Calculated properties

- RbSc15O4 [P63/mmc]: r²SCAN E<sub>form</sub> -1.2 eV atom⁻¹
- AgMg<sub>2</sub>GaTe<sub>4</sub> [I-42m]: r2SCAN+rVV10 E<sub>form</sub> -0.7 eV atom⁻¹
- Cr<sub>4</sub>ZrN<sub>5</sub> [P6<sub>3</sub>/mmc]: r²SCAN E<sub>form</sub> -1.0 eV atom⁻¹
- Mg<sub>7</sub>O<sub>6</sub>(OH)F [P-3m1]: r2SCAN+rVV10 E<sub>form</sub> -2.9 eV atom⁻¹
- Li<sub>2</sub>FeAlO<sub>4</sub> [I-4]: r2SCAN+U E<sub>form</sub> -2.4 eV atom⁻¹
- Sc<sub>3</sub>MoO<sub>6</sub> [Ia-3]: r2SCAN+U E<sub>form</sub> -3.5 eV atom⁻¹
- Pb<sub>3</sub>Mn<sub>2</sub>V<sub>3</sub>O<sub>12</sub>F [P6<sub>3</sub>/m]: r²SCAN E<sub>form</sub> -2.2 eV atom⁻¹
- Co<sub>5</sub>Ni<sub>4</sub>Al<sub>11</sub> [R-3m]: r²SCAN E<sub>form</sub> -0.6 eV atom⁻¹
- W<sub>5</sub>Re<sub>2</sub>C<sub>7</sub> [Amm2]: r²SCAN E<sub>form</sub> -0.1 eV atom⁻¹
- Si<sub>2</sub>OCl<sub>6</sub> [P2<sub>1</sub>/c]: r2SCAN+rVV10 E<sub>form</sub> -1.7 eV atom⁻¹
- Cd(OH)Cl [P-3m1]: HSE06+D3 E<sub>form</sub> -1.2 eV atom⁻¹; vs measured: Cd(OH)Cl (P63mc): formation enthalpy = -498 kJ/mol (powder, 298 K, observed value from the National Bureau of Standards thermochemical tables)
- Y<sub>2</sub>ON [I4<sub>1</sub>/amd]: r2SCAN+rVV10 E<sub>form</sub> -2.7 eV atom⁻¹